1. AlLuSe3 (No. 12): GGA-PBE ρ 5.938 g/cc, average distance from each atom to its closest neighbor 2.588 angstrom, lattice parameter along the a axis 14.09 angstrom, unit-cell edge length b 3.963 angstrom, lattice constant c 9.170 angstrom, lattice parameter β (conventional cell) 106.5 deg
2. θ-TaN (No. 187): vdW-DF (remark: without LO-TO splitting) highest optical phonon frequency at Γ 521 cm-1
3. Cd2PI (No. 156): DFT-LDA cell volume per atom 30.2 Å^3/atom
4. Cd2PbSeTe2 (No. 44), pressurized to 2 GPa: r²SCAN cell volume per atom 35.1 Å^3/atom
5. Ni2PdC2 (No. 63): GGA-PBE lattice parameter along the a axis 2.685 angstrom, unit-cell edge length b 10.56 angstrom, lattice constant c 14.93 angstrom
6. InCsCl2 (No. 63): HSE06@PBE calculated direct band gap 2.683 eV
7. Hg2Cd2S3Se (No. 156): r²SCAN directionally averaged hole effective mass (harmonic mean) 0.149 m_0
8. rhombohedral Sb (R-3m): PET-MAD-S 1.6 (machine-learned potential) lowest ω_opt(Γ) (< 0 if imaginary) 118.9 cm-1
9. zinc-blende InN: GGA-PBE cell volume per atom 16.0 Å^3/atom [experiment: InN (P63mc): volume 15.39 Å³/atom (diffraction)]
10. HgP4 (No. 92): r²SCAN formation energy per atom 0.05 eV per atom
11. Zr2GeSiTe8 (Pmmm): r2SCAN+rVV10 N(E) within ~0.4 eV of E_F 0.537 states/eV per atom
12. HfTi4S3Se7 (P3m1), -2.4% biaxial strain in the (0001) plane: PBE+D3(BJ) N(E) within ~0.4 eV of E_F 0.295 states/eV per atom, strain energy 11.95 meV atom⁻¹, mean in-plane normal stress in the tension-positive convention -3.617 GPa
13. FeHI (P63/mmc): GGA-PBEsol (remark: not the ground state) total magnetic moment per atom 0.89 μB per atom
14. ordered Cd0.5Hg0.5Te (No. 156), +2% (0001) biaxial strain: PET-OMat-S+D3(BJ) (machine-learned potential) lowest ω_opt(Γ) (< 0 if imaginary) 21.87 cm-1
15. AlCuLa2 (No. 123), uniaxial [001] strain of -1%: GGA-PBE mean transverse strain ε_trans 0.378 %
16. Ge3Si3N8 (P-6), +1.2% biaxial strain in the (0001) plane: PET-OMAD-S (machine-learned potential) strain energy 4.454 meV atom⁻¹, mean in-plane normal stress in the tension-positive convention 5.228 GPa